{"formula": "monoclinic hafnium zirconium titanium oxide HfZrTi2O8", "sg": "P2, #3", "xc": "WC", "remark": "doubtful: it includes the strain energy of another functional's geometry", "formation energy from the elements [eV/atom]": -3.32}
{"formula": "zinc-blende AlP", "sg": "F-43m", "case": "on the lattice of GaP", "xc": "HSE06 hybrid DFT", "calculated minimum direct band gap [eV]": 4.374, "experiment": "unstrained AlP (F-43m): smallest direct gap = 3.62 eV (experimental value from Madelung's handbook)"}
{"formula": "CdHgSe2", "sg": "R3m", "case": "-1% biaxial strain in the (0001) plane", "xc": "r2SCAN meta-GGA", "energy difference ΔE with respect to the unstrained lattice [meV per atom]": 1.661, "average in-plane stress (tensile positive) [GPa]": -0.846}
{"formula": "cubic Fe-Pd compound FePd", "sg": "Pm-3m, #221", "xc": "DFT (PBE)", "remark": "not the ground state", "density of states N(E) averaged over approximately EF ± 0.2 eV [states/eV per atom]": 1.415, "average Fermi velocity [10⁵ m/s]": 2.769, "spin polarization P close to the Fermi level [%]": -84.65, "elastic constant C11 [GPa]": 118.7, "elastic constant C12 [GPa]": 176.6, "elastic constant C44 [GPa]": 65.37}
{"formula": "WMoO6", "sg": "I4/mmm", "xc": "MACE-MPA-0 (machine-learned potential)", "average volume per atom [Å^3/atom]": 14.3}
{"formula": "SnSi3Ge4", "sg": "Pmm2", "xc": "r2SCAN meta-GGA", "unit-cell edge length a [Å]": 4.015, "lattice constant b [Å]": 8.045, "cell parameter along the c axis [Å]": 5.678, "density ρ [g/cm³]": 4.468, "mean nearest-neighbour distance [Å]": 2.426, "min. Sn–1NN distance [Å]": 2.583}
{"formula": "monoclinic ordered In2S2.5Se0.5", "sg": "C2, #5", "case": "+1.6% biaxial strain in the (010) plane", "xc": "DFT (PBE)", "energy difference ΔE with respect to the unstrained lattice [meV per atom]": 2.791, "average in-plane stress (tensile positive) [GPa]": 1.345}
{"formula": "orthorhombic Al5B2P7", "sg": "Imm2, #44", "case": "-1.5% biaxial strain in the (001) plane", "xc": "mBJ", "calculated minimum direct band gap [eV]": 1.647}
{"formula": "monoclinic GaInSSe", "sg": "Pm, #6", "case": "+1.5% uniaxial strain along [100], other dimensions held", "xc": "PBE+D3(BJ)", "electron effective mass [mₑ]": 0.11}
{"formula": "CoAg3", "sg": "R-3m", "xc": "MACE-MPA-0 (machine-learned potential)", "remark": "without LO-TO splitting", "ω_max(Γ) [cm⁻¹]": 181}
{"formula": "monoclinic ordered Si2.5Ge0.5C2", "sg": "Cm, #8", "case": "+2.4% biaxial strain in the (001) plane", "xc": "DFT (PBEsol)", "remark": "doubtful", "energy difference ΔE with respect to the unstrained lattice [meV per atom]": 13.11}
{"formula": "orthorhombic Hf-Zr-Ni-Al compound HfZr2Ni3Al3", "sg": "Amm2, #38", "case": "+4.5% biaxial strain in the (001) plane, other dimensions held", "xc": "MACE-MPA-0 (machine-learned potential)", "energy difference ΔE with respect to the unstrained lattice [meV per atom]": 54.29, "average in-plane stress (tensile positive) [GPa]": 10.80}
{"formula": "cubic perovskite CdCsF3", "case": "+1.2% shear strain between [001] and [110]", "xc": "PBE+D4", "energy difference ΔE with respect to the unstrained lattice [meV per atom]": 0.187, "shear stress [GPa]": 0.264}
{"formula": "monoclinic ZnMgSi2N4", "sg": "Pc, #7", "case": "+2.4% uniaxial strain along [010]", "xc": "RPBE", "calculated band gap [eV]": 3.46}
{"formula": "orthorhombic lead strontium tin oxide PbSrSn2O6", "sg": "Pmm2, #25", "xc": "HSE06@PBE", "calculated minimum direct band gap [eV]": 3.370}
{"formula": "hexagonal Lu-Re-Sn compound LuRe6Sn6", "sg": "P6/mmm, #191", "case": "+2.4% biaxial strain in the (0001) plane", "xc": "DFT (PBEsol)", "remark": "doubtful", "energy difference ΔE with respect to the unstrained lattice [meV per atom]": 22.88}
{"formula": "t-ZrO2", "case": "+3% biaxial strain in the (001) plane", "xc": "PBE0@PBE", "calculated minimum direct band gap [eV]": 6.301, "experiment": "ZrO2 (tetragonal, P42/nmc): smallest direct gap = 5.87 eV (film, nanostructure, 5 nm layers in Al2O3 nanolaminate, Al2O3 absorption subtracted, optical transmission and reflection)"}
{"formula": "orthorhombic yttrium erbium vanadium oxide YEr3V4O16", "sg": "C222, #21", "xc": "PBE+U", "formation energy from the elements [eV/atom]": -3.21}
{"formula": "tetragonal hafnium vanadium carbide Hf4VC5", "sg": "I4/mmm, #139", "xc": "DFT (PBEsol)", "average volume per atom [Å^3/atom]": 11.6}
{"formula": "monoclinic ordered Sc0.75In0.25N", "sg": "C2/m, #12", "xc": "SevenNet-0 (machine-learned potential)", "average volume per atom [Å^3/atom]": 11.8}
{"formula": "Sb2OS2", "case": "free-standing 2D crystal, +2.4% uniaxial strain in its plane, at right angles to a shortest lattice vector", "xc": "LAK", "calculated band gap [eV]": 2.46}
{"formula": "tetragonal In2KCAs", "sg": "P4mm, #99", "xc": "PET-OMat-S (machine-learned potential)", "elastic constant C44 [GPa]": 4.40, "Voigt-Reuss-Hill Poisson ratio ν_VRH": 0.373}
{"formula": "rocksalt ScN", "sg": "Fm-3m, #225", "xc": "AM05", "bulk elastic modulus [GPa]": 212, "experiment": "bulk modulus = 221 GPa (powder, synchrotron XRD in a diamond anvil cell to 53.9 GPa)"}
{"formula": "cubic ZrN", "case": "+0.8% biaxial strain in the (001) plane", "xc": "WC", "remark": "without LO-TO splitting", "ω_max(Γ) [cm⁻¹]": 497}
{"formula": "trigonal GeSc4Te7", "sg": "P-3m1, #164", "xc": "DFT-LDA", "hole effective mass (harmonic mean over directions) [mₑ]": 0.400}
{"formula": "GePbCSn", "sg": "P3m1", "xc": "r2SCAN meta-GGA", "average volume per atom [Å^3/atom]": 22.4}
{"formula": "orthorhombic W-Ir-Cu compound W2IrCu", "sg": "Pmm2, #25", "xc": "PET-OMat-S (machine-learned potential)", "bulk elastic modulus [GPa]": 269}
{"formula": "orthorhombic strontium calcium zinc phosphide SrCa3Zn2P4", "sg": "Amm2, #38", "xc": "PET-MAD-S 1.6 (machine-learned potential)", "bulk elastic modulus [GPa]": 42}
{"formula": "cubic double perovskite TaGaSr2O6", "case": "+1% biaxial strain in the (110) plane", "xc": "HSE06@PBE", "calculated band gap [eV]": 5.77}
{"formula": "breithauptite (NiSb)", "sg": "P63/mmc, #194", "case": "-1% uniaxial strain along [0001]", "xc": "r2SCAN meta-GGA", "calculated band gap [eV]": 0.00}
{"formula": "CdBeSSe", "sg": "P3m1", "xc": "vdW-DF-cx", "remark": "doubtful", "lowest zone-center optical phonon frequency (negative if imaginary) [cm⁻¹]": 60.33}
{"formula": "orthorhombic Au-Cu-Sn compound AuCuSn8", "sg": "C222, #21", "xc": "optB88-vdW", "average volume per atom [Å^3/atom]": 27.2}